Calculated properties

rhombohedral Fe2Co4InSi (R-3m) / PBE / net magnetic moment μ: 1.3 μB/atom
CuPt-ordered InP0.5As0.5 (R3m), +0.5% uniaxial strain along [0001] / GFN1-xTB (tight binding) / volume per atom: 27 A^3/atom
monoclinic Sr2HfSnO6 (C2/m), +2% biaxial strain in the (001) plane / HSE06@PBE / calculated lowest direct band-gap energy E_dir: 5.386 eV
monoclinic Sb3AgSn (Cm) / LDA (remark: doubtful: it includes the strain energy of another functional's geometry) / enthalpy of formation: 0.2 eV per atom
orthorhombic ordered Zr0.25Hf0.5Ti0.25S2 (C222) / PBE / volume per atom: 23 A^3/atom
rhombohedral ordered Zr0.75Ti0.25N (R-3m), +1.8% shear strain between [1-100] and [0001] / PET-OMat-S (machine-learned potential) / strain energy per atom: 1.867 meV/atom / shear stress component: 2.861 GPa
rhombohedral LaBiFe2O6 (R32) / PBEsol / density of states within about 0.2 eV of the Fermi energy: 0.553 states/eV per atom / degree of spin polarisation around EF: -64.88 % / maximum local spin moment: 2.659 μ_B
B3 AlP, +3% biaxial strain in the (111) plane, other dimensions held / PBEsol (remark: without LO-TO splitting) / highest phonon wavenumber at q = 0 (without LO–TO splitting): 411 cm-1; vs experiment: unstrained AlP (sphalerite, F-43m): zone-centre TO phonon 439 cm⁻¹ (298 K)
InGaZnO4 (R3m), +1.2% biaxial strain in the (0001) plane / PET-OMat-S (machine-learned potential) (remark: without LO-TO splitting) / highest phonon wavenumber at q = 0 (without LO–TO splitting): 599 cm-1
orthorhombic ordered Zr0.25Ti0.75Si2 (C222), +1.5% biaxial strain in the (001) plane, other dimensions held / RPBE / density of states within about 0.4 eV of the Fermi energy: 0.374 states/eV per atom
B2 CsCl, +1.5% biaxial strain in the (111) plane / PET-MAD-S 1.6 (machine-learned potential) / volume per atom: 36 A^3/atom; vs experiment: unstrained CsCl (Pm-3m): volume 34.84 Å³/atom (diffraction)
monoclinic Cs2BiAsO4 (C2) / PET-OMat-S+D3(BJ) (machine-learned potential) / volume per atom: 23 A^3/atom
Cs2AgInCl6 double perovskite, +4.5% biaxial strain in the (001) plane, other dimensions held / PBE0@PBE / calculated band gap: 3.0 eV
rhombohedral Cd2BiCl (R3m) / PW91 (remark: doubtful: it includes the strain energy of another functional's geometry) / enthalpy of formation: -0.3 eV per atom
TaMoSe4 (P-6m2), +3% biaxial strain in the (0001) plane, other dimensions held / revPBE / density of states within about 0.2 eV of the Fermi energy: 0.434 states/eV per atom
alpha-cristobalite GeO2 (P4_12_12), -1.6% biaxial strain in the (001) plane / PBE / strain energy per atom: 1.385 meV/atom / average in-plane stress (σxx + σyy)/2 (tensile > 0): -0.700 GPa
tetragonal PtCo2Al6 (P4/mmm), at 8 GPa / LAK / density of states within about 0.2 eV of the Fermi energy: 0.428 states/eV per atom
SiGe3 (P-4m2), +2.4% biaxial strain in the (001) plane / Tersoff (force field) / strain energy per atom: 11.61 meV/atom / average in-plane stress (σxx + σyy)/2 (tensile > 0): 3.423 GPa
orthorhombic CsPbBr3 / PBEsol / mh* (harmonic average over directions): 1.439 m₀; vs experiment: hole mass 0.26 m_e (angle-resolved photoelectron spectroscopy)
rhombohedral TiRuO3 (R3c), +2% uniaxial strain along [0001] / PBE / calculated band gap: 0.3 eV
L10 CoPt (P4/mmm) / revPBE / density of states within about 0.2 eV of the Fermi energy: 1.052 states/eV per atom / average vF: 4.032 10⁵ m/s / degree of spin polarisation around EF: -62.36 % / maximum local spin moment: 1.879 μ_B; vs experiment: ordered moment 1.7 μB (for Co, on a powder)
orthorhombic TaTiSi2 (Cmmm) / PBEsol / volume per atom: 15 A^3/atom
Pb4C3Ge (P-4m2), +1% biaxial strain in the (001) plane / PBEsol (remark: doubtful) / strain energy per atom: 1.218 meV/atom
cubic ordered CuI0.25Cl0.75 (P-43m), -3% biaxial strain in the (111) plane / r²SCAN (remark: doubtful) / smallest first-neighbour distance of iodine: 2.515 Å / maximum distance from I to its first-shell neighbors: 2.574 Å